Computed values

* V$_{2}$ZnAl in P4/mmm, tetragonal: CHGNet 0.3.0 (machine-learned potential) cell volume per atom 14 Å3/atom
* hexagonal GeO$_{2}$: PBEsol cell volume per atom 14 Å3/atom [observed: volume 13.53 Å³/atom (diffraction)]
* Si in Ia-3: LDA cell volume per atom 18 Å3/atom [observed: volume 18.26 Å³/atom (diffraction)]
* CoCu$_{3}$ in Pm$\bar{3}$m, cubic: SevenNet-0 (machine-learned potential) cell volume per atom 12 Å3/atom
* α-Sn: PBEsol cell volume per atom 35 Å3/atom [observed: volume 34.19 Å³/atom (diffraction)]
* HfSn$_{2}$S$_{6}$ in C2/m, monoclinic: PBE+D3(BJ) cell volume per atom 22 Å3/atom
* chalcopyrite ZnGeP2 in I-42d: optB86b-vdW+U cell volume per atom 20 Å3/atom [observed: volume 20.05 Å³/atom (diffraction)]
* CdIn in P4/nmm, tetragonal: PBEsol cell volume per atom 23 Å3/atom
* Ba3NBi in P63/mmc: PET-MAD-S 1.6 (machine-learned potential) cell volume per atom 34 Å3/atom
* Al$_{8}$As$_{3}$PSb$_{4}$ in I$\bar{4}$m2, tetragonal: r²SCAN+D3(BJ) cell volume per atom 25 Å3/atom
* BaCa$_{4}$ in I4/m, tetragonal: PBEsol cell volume per atom 44 Å3/atom
* W$_{2}$SSe$_{3}$ in P2/m, monoclinic: PBE+D3(BJ) cell volume per atom 19 Å3/atom
* Ti$_{2}$Pt$_{2}$AlAs in Pmn2$_{1}$, orthorhombic: PET-OMAD-S (machine-learned potential) cell volume per atom 15 Å3/atom
* tetragonal WSi2 in I4/mmm: rev-vdW-DF2 cell volume per atom 14 Å3/atom [observed: volume 13.48 Å³/atom (diffraction)]
* In$_{3}$Sb$_{3}$SeS$_{8}$ in Cm, monoclinic: PBE+D3 cell volume per atom 24 Å3/atom
* InGaPSb in P3m1, trigonal: SevenNet-0 (machine-learned potential) cell volume per atom 28 Å3/atom
* Cd3SSeTe in P3m1: PBEsol cell volume per atom 29 Å3/atom
* BiSb3Te6 in Pm: PET-OMat-S+D3(BJ) (machine-learned potential) cell volume per atom 32 Å3/atom
* HfSiC$_{2}$ in P3m1, trigonal: PBE cell volume per atom 13 Å3/atom
* FeS in Pnma, orthorhombic: MACE-MPA-0 (machine-learned potential) cell volume per atom 12 Å3/atom [observed: FeS (P-62c): volume 15.10 Å³/atom (diffraction)]
* θ-Al$_{2}$O$_{3}$: MACE-MPA-0 (machine-learned potential) cell volume per atom 10 Å3/atom [observed: volume 9.37 Å³/atom (diffraction)]
* SnGeSi$_{14}$ in Amm2, orthorhombic: PBEsol cell volume per atom 21 Å3/atom
* LiNbO$_{3}$ in C2/m, monoclinic: MACE-MPA-0 (machine-learned potential) cell volume per atom 13 Å3/atom [observed: LiNbO3 (R3c): volume 10.62 Å³/atom (293 K, diffraction)]
* BAlN$_{2}$ in Pmn2$_{1}$, orthorhombic: PET-MAD-S 1.6 (machine-learned potential) cell volume per atom 8 Å3/atom